Comparing methods with experiment: lattice constant c

TbB2 (P6/mmm)
- expt.: 3.878 Å (AlB2 type)
- calculated, GGA-PBE: 3.905 Å
- calculated, vdW-DF2: 3.989 Å
- calculated, GGA-PBEsol: 3.816 Å
- calculated, LDA: 3.842 Å
- calculated, r²SCAN+D3: 3.889 Å
- calculated, HSE: 3.885 Å
- calculated, r²SCAN+D4: 3.888 Å
- calculated, PBE0: 3.883 Å

LaHg2 (P6/mmm)
- expt.: 3.64 Å (AlB2 type)
- expt.: 3.63 Å (C32)
- expt.: 3.637 Å (C32)
- calculated, r²SCAN: 3.674 Å
- calculated, GGA-PBE: 3.616 Å
- calculated, GGA-PBEsol: 3.481 Å

MgLaTl (P-62m)
- expt.: 4.778 Å (diffraction)
- calculated, GGA-PBEsol: 4.785 Å
- calculated, GGA-PBE: 4.86 Å

double perovskite Ba2GdTaO6 (I4/m)
- expt.: 8.518 Å (tetragonal)
- calculated, PBE+U: 8.625 Å

D024 TiPd3 (P63/mmc)
- expt.: 8.98 Å (DO24)
- expt.: 8.964 Å
- calculated, r²SCAN: 8.991 Å
- calculated, r²SCAN0: 8.93 Å
- calculated, B3LYP: 9.104 Å
- calculated, GGA-PBE: 9.065 Å
- calculated, HSE: 8.971 Å
- calculated, PBE0: 8.97 Å
- calculated, vdW-DF2: 9.321 Å
- calculated, LDA: 8.849 Å

La3In4Ge (I4/mcm)
- expt.: 11.902 Å (single crystal, single-crystal X-ray diffraction)
- calculated, r²SCAN: 12.17 Å
- calculated, GGA-PBEsol: 11.99 Å

KZnAs (P63/mmc)
- expt.: 10.234 Å (diffraction)
- calculated, HSE: 10.35 Å
- calculated, GGA-PBEsol: 10.16 Å

YZnPO (R-3m)
- expt.: 30.319 Å
- calculated, r²SCAN: 30.29 Å
- calculated, GGA-PBEsol: 29.99 Å
- calculated, HSE: 30.3 Å

ScAuGe (P63mc)
- expt.: 6.847 Å (Guinier powder X-ray diffraction)
- expt.: 6.846 Å (X-ray diffraction)
- calculated, r²SCAN: 6.916 Å
- calculated, GGA-PBEsol: 6.786 Å
- calculated, GGA-PBE: 6.905 Å

SmRu2Si2 (I4/mmm)
- expt.: 9.66 Å (diffraction)
- calculated, GGA-PBEsol: 9.723 Å

BaMn2Ge2 (I4/mmm)
- expt.: 10.98 Å (270 K, neutron powder diffraction)
- expt.: 10.99 Å
- calculated, GGA-PBEsol: 12.45 Å

Nd2Fe15Co2 (R-3m)
- expt.: 12.507 Å (Th2Zn17 type, XRD Rietveld refinement)
- calculated, GGA-PBE: 12.51 Å